Calculated properties

Compound & Symmetry & Case & Theory & Remark & ω$_{max}$(Γ) [cm^-1] & experiment \\
\hline
S$_3$Zr & P2$_1$/m & [010] axis strained uniaxially by +3% & PET-OMat-S+D3(BJ) (machine-learned potential) & without LO-TO splitting & 520 & unstrained S3Zr (monoclinic S3Zr type, P21/m): highest zone-centre phonon = 527 cm⁻¹ (Raman spectroscopy) \\
Ag$_5$Mg & F$\bar{4}$3m & - & DFT (PBEsol) & without LO-TO splitting & 280 & - \\
BaBr$_6$KRbSr & R3 & lattice parameters set to RbKBaSrI$_6$ values & DFT (PBEsol) & without LO-TO splitting & 117 & - \\
Cl$_6$KV & R$\bar{3}$ & - & DFT (PBEsol) & without LO-TO splitting & 344 & - \\
CaIr$_2$Zr & P4/mmm & - & HSE12 & without LO-TO splitting & 271 & - \\
As$_4$GaIn$_4$P & R3m & (0001) in-plane biaxial strain of +3% & PET-OMat-S (machine-learned potential) & without LO-TO splitting & 318 & - \\
Cl$_6$HfRb$_2$ & P$\bar{3}$m1 & - & DFT (r2SCAN) & without LO-TO splitting & 333 & - \\
BaYZn & P4/mmm & - & DFT (PBEsol) & without LO-TO splitting & 133 & - \\
AlB$_2$GaP$_4$ & Amm2 & (001) in-plane biaxial strain of -1% & DFT (PBEsol) & without LO-TO splitting & 680 & - \\
CdSe$_3$TeZn$_3$ & Cm & - & DFT (PBEsol) & without LO-TO splitting & 202 & - \\
As$_2$BaRuTa & I$\bar{4}$m2 & - & SevenNet-0 (machine-learned potential) & without LO-TO splitting & 187 & - \\
CdPbPAs & R3m & - & DFT (PBEsol) & without LO-TO splitting & 277 & - \\
wurtzite BeSe & - & - & rev-vdW-DF2 & without LO-TO splitting & 554 & BeSe (F-43m): highest zone-centre phonon = 501 cm⁻¹ (film, Raman scattering) \\
Se$_2$Sn & I$\bar{4}$2d & - & vdW-DF2 & doubtful: it relaxed to a cell whose proportions differ from the given one's by over 8%; without LO-TO splitting & 206 & - \\
CdHg$_2$Te$_5$Zn$_2$ & R3m & lattice parameters set to MgHg$_2$Zn$_2$Te$_5$ values & DFT (PBEsol) & without LO-TO splitting & 187 & - \\
CsK2Cu3As2 & R-3m & at 8 GPa & DFT (r2SCAN) & without LO-TO splitting & 332 & - \\
PRbSn & P3m1 & - & PET-OMat-S (machine-learned potential) & without LO-TO splitting & 289 & - \\
CdHg$_4$MgTe$_6$ & P3m1 & - & GAM & without LO-TO splitting & 226 & - \\
CaBi2SnO6 & R3 & +1% uniaxial strain along [11-20], other dimensions held & DFT (PBEsol) & without LO-TO splitting & 587 & - \\
Ge3S2Se3Te & P3m1 & - & rVV10 & without LO-TO splitting & 325 & - \\
GaNaO$_8$Se$_2$ & C2/m & - & DFT (r2SCAN) & without LO-TO splitting & 992 & - \\
AlCTa$_2$ MAX phase & - & (11$\bar{2}$0) in-plane biaxial strain of -3% & PET-MAD-S 1.6 (machine-learned potential) & without LO-TO splitting & 669 & - \\
NbRh3Ga2 & P4/mmm & - & HSEsol & without LO-TO splitting & 255 & - \\
C$_4$NbTi$_4$ & I4/m & - & MACE-MPA-0 (machine-learned potential) & without LO-TO splitting & 661 & - \\